HSE06 predicts that Cr2Ba3S6 (R-3c, #167) (remark: not the ground state) has a theoretical largest E_g near the Fermi energy of 2.002 eV, a theoretical electronic gap between occupied and empty levels of 2.002 eV and a maximum local spin moment of 3.082 μB.
r2SCAN+D3(BJ) gives neutral Li_i in Sn3ZrS7Se (P3m1, #156) (36-site supercell) (remark: doubtful) a theoretical largest E_g near the Fermi energy of 1.041 eV.
r2SCAN+D3(BJ) gives Zn2CdMgO4 (I-4, #82) a theoretical largest E_g near the Fermi energy of 1.351 eV and a theoretical electronic gap between occupied and empty levels of 1.351 eV.
HSE06 predicts that Na_Rb (site 1 of 3) in Au2KRb3Sb2 (Pm, #6) (1 in every 12 substituted) has a theoretical largest E_g near the Fermi energy of 1.487 eV and a theoretical electronic gap between occupied and empty levels of 1.487 eV.
HISS gives Mo_Nb in NbRbAsO5Cl (P4/nmm, #129) (1 in every 4 substituted) a theoretical largest E_g near the Fermi energy of 4.037 eV, a theoretical electronic gap between occupied and empty levels of 4.037 eV, a total magnetic moment per cell of 1 μB and a maximum local spin moment of 0.506 μB.
GGA-PBEsol gives ordered GaP0.5Sb0.5 (P1, #1) a theoretical largest E_g near the Fermi energy of 0.347 eV and a theoretical electronic gap between occupied and empty levels of 0.347 eV.
HSE06 predicts that a sheet of InAlSe3 has a theoretical largest E_g near the Fermi energy of 1.855 eV and a theoretical electronic gap between occupied and empty levels of 1.855 eV.
r2SCANh gives α-gadolinium sesquisulfide a theoretical largest E_g near the Fermi energy of 1.232 eV, a theoretical electronic gap between occupied and empty levels of 1.232 eV and a maximum local spin moment of 7.019 μB. Experimentally, Gd2S3 (phase not stated) has a band gap of 2.55 eV.
LDA predicts that Cd_Bi in Bi2MnS4 (I4_1/amd, #141) (1 in every 8 substituted) has a theoretical largest E_g near the Fermi energy of 1.067 eV and a theoretical electronic gap between occupied and empty levels of 0.000 eV.
r²SCAN gives NbLa2O5 (I4/m, #87) a theoretical largest E_g near the Fermi energy of 2.064 eV and a theoretical electronic gap between occupied and empty levels of 2.064 eV.
HISS gives a neutral O vacancy in Hg5O4Br2 (Ibam) (44-atom cell) a theoretical largest E_g near the Fermi energy of 2.078 eV and a theoretical electronic gap between occupied and empty levels of 2.078 eV.
HISS gives Sr5LuO12 (P1) (middle pair) a theoretical largest E_g near the Fermi energy of 5.349 eV and a theoretical electronic gap between occupied and empty levels of 5.349 eV.
HSE06 gives α-germanium selenide a theoretical largest E_g near the Fermi energy of 1.344 eV and a theoretical electronic gap between occupied and empty levels of 1.344 eV. Experiment gives GeSe (Pnma) a band gap of 1.08 eV (indirect).
rVV10 gives cobalt(III) chloride (CoCl3) (C2/m, #12) a theoretical largest E_g near the Fermi energy of 0.916 eV and a theoretical electronic gap between occupied and empty levels of 0.916 eV.
HSE06 predicts that Hf_Ce in ceria (CeO2) (Fm-3m, #225) (1 in every 8 substituted) has a theoretical largest E_g near the Fermi energy of 3.531 eV and a theoretical electronic gap between occupied and empty levels of 3.531 eV. In the lab, undoped CeO2 (fluorite, Fm-3m) shows a band gap of 3.2 eV (single crystal, UV-visible absorption).
WC predicts that Mg_Cu in CuLaSrTe3 (Cmcm, #63) (1 in every 6 substituted) has a theoretical largest E_g near the Fermi energy of 0.788 eV and a theoretical electronic gap between occupied and empty levels of 0.000 eV.